Calculated properties

## Cd<sub>6</sub>Te<sub>5</sub>Se (No. 157), +0.8% (0001) biaxial strain
bond-order (force field) results
elastic strain energy: 0.982 meV per atom
avg. in-plane stress (+ = tension): 0.583 GPa

## Ga<sub>2</sub>PSb (No. 115), with the lattice vectors of In<sub>2</sub>PSb
MACE-MPA-0 (machine-learned potential) results
stiffness matrix element C44: 28.30 GPa
Voigt-Reuss-Hill Poisson ratio ν<sub>VRH</sub>: 0.017
aggregate compressional wave velocity V<sub>P</sub>: 3.478 km/s
shear sound speed (polycrystalline): 2.438 km/s
θ<sub>D</sub> from elastic constants: 250.3 K

## B3 AgBr
r2SCAN meta-GGA results
mean atomic volume: 30.5 Å3/atom
experiment: AgBr (Fm-3m): volume = 24.04 Å³/atom (diffraction)

## NbCo<sub>6</sub>Ge<sub>3</sub>Si<sub>3</sub> (No. 183), strained +1.5% in shear between [0001] and [1-100]
DFT (PBEsol) results
mean nearest-neighbour distance: 2.351 Å
shortest Nb–neighbor distance in the first coordination shell: 2.522 Å
maximum distance from Nb to its first-shell neighbors: 3.146 Å

## α-LiAlO2 (R-3m), +1.5% biaxial strain in the (0001) plane
DFT (PBEsol) results
electron effective mass m*: 0.50 mₑ

## TiVO<sub>4</sub> (No. 65), -1.6% (100) biaxial strain
MACE-MPA-0 (machine-learned potential) results
elastic strain energy: 8.598 meV per atom
avg. in-plane stress (+ = tension): -8.398 GPa

## Cs2PbS3 (Cmcm)
DFT (PBE) results
remark: doubtful: it includes the strain energy of another functional's geometry
formation energy: -0.89 eV atom⁻¹

## WS<sub>2</sub>, sheet
HSE06 hybrid DFT results
E<sub>vac</sub> − E<sub>CBM</sub>: 3.98 eV